Computed values

Compound & Space group & System & Functional & Remark & Result & expt. \\
\hline
tetragonal BiCuCa & P4/nmm & - & PET-OMat-S (machine-learned potential) & - & shear modulus (Hill average) 20.88 GPa; Young's modulus (Hill average) 54.00 GPa; elastic constant C11 79.14 GPa; elastic constant C12 22.16 GPa; elastic constant C13 29.57 GPa; elastic constant C33 71.15 GPa & - \\
orthorhombic iron monoboride & Pnma & up-up-down-down spin configuration & PBEsol+SOC & - & largest spin moment on one atom 1.010 μB; largest orbital moment on one atom, in size 0.042 μB; energy relative to the parallel start 98.49 meV per Fe atom & FeB (Pnma): ordered moment = 1.1 μB (for Fe, 4 K, magnetisation) \\
rhombohedral barium stannate & R-3 & at 15 GPa & PET-OMat-S (machine-learned potential) & doubtful: the cell isn't fully relaxed & volume 14.6 Å³ per atom & BaSnO3 (Pm-3m) at ambient pressure: volume = 13.87 Å³/atom (diffraction) \\
Ba7Y3O2 & Cmmm & - & r²SCAN & doubtful: it relaxed to a cell whose proportions differ from the given one's by over 8% & elastic Debye temperature 120.9 K & - \\
orthorhombic Ni4PdPt3 & Pmm2 & - & EAM (force field) & - & volume 12.8 Å³ per atom & - \\
rhombohedral AlCu2RhSc4 & R-3m & - & PET-OMat-S (machine-learned potential) & - & bulk modulus 94 GPa & - \\
tetragonal RuPt9Mg2 & P4/mmm & - & HSE06 & - & density of states within about 0.4 eV of the Fermi level 0.621 states/eV per atom; shear modulus (Hill average) 91.60 GPa; Young's modulus (Hill average) 242.8 GPa; elastic constant C11 331.4 GPa; elastic constant C12 185.9 GPa; elastic constant C13 181.2 GPa & - \\
tetragonal AlNi5Fe & P4/mmm & - & PBEsol+SOC & not the ground state & magnetic moment 0.00 μB per atom & - \\
cubic Ir3Fe & Pm-3m & - & r²SCAN & - & volume 13.8 Å³ per atom & - \\
hexagonal chromium(II) sulfide & P63/mmc & - & WC & - & magnetic moment 0.00 μB per atom & - \\
Ga2Al2B3As7 & R3m & - & PBEsol & doubtful: the gap is so narrow that the bands may be crossed or inverted & theoretical smallest direct gap 0.074 eV & - \\
cubic Ni4RhTa & F-43m & (111) biaxial strain, ε = +1% & HSE06 & - & theoretical band gap 0.00 eV & - \\
rhombohedral AlSrB2O6 & R-3 & at 8 GPa & WC & - & density of states within about 0.2 eV of the Fermi level 0.778 states/eV per atom & - \\
tetragonal La2Mg2Sb2P & I4/mmm & - & HSE06 & - & density of states within about 0.2 eV of the Fermi level 0.295 states/eV per atom; shear modulus (Hill average) 37.64 GPa; Young's modulus (Hill average) 92.70 GPa; elastic constant C11 123.1 GPa; elastic constant C12 35.93 GPa; elastic constant C13 20.95 GPa & - \\
trigonal MnTiHfCa3O9 & P3m1 & - & mBJ & - & hole mass (harmonic mean over directions) 1.467 m_e; largest spin moment on one atom 2.529 μB & - \\
hexagonal CdK2 & P6/mmm & - & HSE06 & without LO-TO splitting & highest zone-center phonon 106 cm⁻¹ & - \\
tetragonal neodymium cuprate & I4/mmm & - & PBEsol+SOC & - & magnetic moment 0.79 μB per atom & - \\
triclinic C4H5IN2O & P-1 & - & HSE06+BSE & - & binding energy of the lowest direct exciton 1.738 eV; energy of the lowest bright exciton 3.894 eV; refractive index at 589 nm with excitons 1.903 & - \\
PtNb2Te6 & C2/m & - & r2SCAN+D3(BJ) & - & volume 26.4 Å³ per atom & - \\
orthorhombic Pb3Hf3C4Ge2 & Pmm2 & - & PBEsol & - & formation energy 0.75 eV per atom & - \\
trigonal IrNaRbF6 & P312 & - & HISS & doubtful & hole mass (harmonic mean over directions) 8.914 m_e & - \\
tetragonal AlIr6Co & P4/mmm & - & SOGGA & - & density of states within about 0.4 eV of the Fermi level 0.817 states/eV per atom & - \\
tetragonal CuYC & P42/mmc & - & PET-OMat-S (machine-learned potential) & - & volume 15.9 Å³ per atom & - \\
BaScAuTe3 & Cmcm & -0.8% biaxial strain in the (001) plane & PET-OMat-S+D3(BJ) (machine-learned potential) & - & volume 29.0 Å³ per atom & - \\